TiCuB in P-3m1 by GAM -> electronic density of states near the Fermi level (within about 0.2 eV) 0.475 states/eV per atom
BaCdSeTe in R3m by PET-MAD-S 1.6 (machine-learned potential) -> V/N 31.9 Å³/atom
CoFeGeRu in R3m by DFT (PBEsol) (remark: doubtful) -> energy relative to the P3m1 ordering with 33% unlike pairs 0.895 meV atom⁻¹
Zr6AlGaP in P-6 by DFT (PBEsol) -> V/N 19.6 Å³/atom
GePt3S4 in Pmm2 by DFT (PBEsol) (remark: without LO-TO splitting) -> top zone-centre optical mode 364 cm-1
MgPb3Se2Te2 in R3m by rMGGAC -> calculated VBM–CBM gap 1.00 eV
AsGdO4 in I4_1/a, cell parameters taken from GdTaO4 by HSE12 (remark: doubtful) -> harmonic mean of the directional hole effective masses 1.938 m_e
ordered MnSi0.5Ge0.5 in P2_1 by r2SCAN meta-GGA -> net magnetic moment μ 1.06 μB per atom [measured: MnSi0.5Ge0.5 (alloy, B20 cubic chiral, P213): saturation moment per atom 0.5 μB (high-field magnetization)]
C6H16I2N2Pd in C2/c, at 1 GPa by rVV10 (remark: doubtful) -> harmonic mean of the directional hole effective masses 1.969 m_e
RbKH2S2O6 in P1 by DFT (PBEsol) -> calculated E_g^dir 4.888 eV
HKNaP in P3m1 by HSE06 hybrid DFT -> calculated VBM–CBM gap 1.83 eV
Pt3Zr5 in P-4m2 by PET-MAD-S 1.6 (machine-learned potential) -> C44 18.72 GPa, Voigt-Reuss-Hill Poisson ratio ν_VRH 0.380, longitudinal sound speed in the polycrystalline material 3.945 km s⁻¹, aggregate shear-wave velocity V_S 1.738 km s⁻¹, θ_D from the mean sound velocity 218.3 K [measured: Pt3Zr5 (P63/mcm): Debye temperature 190 K (from the heat capacity, on a polycrystal)]
Cu2CdSnTe4 in I-42m, +2% uniaxial strain along [110] by CHGNet 0.3.0 (machine-learned potential) -> V/N 31.2 Å³/atom
AgS2Sc in P3m1 by B3LYP (remark: without LO-TO splitting) -> top zone-centre optical mode 342 cm-1
Mn2IrCo2AuAl2 in Imma by r2SCAN meta-GGA -> net magnetic moment μ 1.26 μB per atom
P4Sr3Zn2 in C2/m by PET-MAD-S 1.6 (machine-learned potential) -> G_H 36.62 GPa, aggregate Young's modulus Y (VRH) 90.05 GPa, Voigt-Reuss-Hill Poisson ratio ν_VRH 0.230, longitudinal sound speed in the polycrystalline material 4.994 km s⁻¹, aggregate shear-wave velocity V_S 2.959 km s⁻¹, θ_D from the mean sound velocity 343.9 K
InV2 in Cmcm by DFT-LDA -> electronic density of states near the Fermi level (within about 0.2 eV) 0.947 states/eV per atom, G_H 66.06 GPa, aggregate Young's modulus Y (VRH) 174.7 GPa, Voigt-Reuss-Hill Poisson ratio ν_VRH 0.322, longitudinal sound speed in the polycrystalline material 5.599 km s⁻¹, aggregate shear-wave velocity V_S 2.866 km s⁻¹
Y5Ga3N8 in C222 by HSE06 hybrid DFT -> strong-absorption onset (α = 10 μm⁻¹) 3.078 eV, optical reflectivity at a wavelength of 589 nm 24.64 %, refractive index at a wavelength of 589 nm 2.971, 589 nm extinction coefficient 0.002, refractive index at a wavelength of 193 nm 2.456, 193 nm extinction coefficient 1.391
Ge2PtSe2Te2 in C2/m by r2SCAN+rVV10 -> V/N 25.3 Å³/atom
Ag2CdSSe3Sn in Cm by WC -> calculated VBM–CBM gap 0.00 eV
As2AuIn in C2/m, (001) in-plane biaxial strain of +0.8% by vdW-DF2 -> electronic density of states near the Fermi level (within about 0.2 eV) 0.245 states/eV per atom, average v_F 8.469 10⁵ m/s
Al2BaGeO6 in R-3 by r2SCAN meta-GGA -> average electron effective mass 0.56 m_e
WC-type CTa by DFT (PBEsol) -> K_0 310 GPa [measured: CTa (Fm-3m): bulk modulus 330 GPa]
C19H14F6N2 in P-1, at a pressure of 1 GPa by HSE06+D3 -> length of lattice vector a 8.941 angstrom, cell parameter along the b axis 8.733 angstrom, lattice parameter c 11.18 angstrom, D_calc 1.649 g/cm^3, average distance from each atom to its closest neighbor 1.187 angstrom, minimum first-shell distance around C 1.075 angstrom [measured: C19H14F6N2 (P-1): a = 8.858, b = 9.351, c = 11.404 Å (single crystal, 90 K, single-crystal X-ray diffraction, on the paper's own axes)]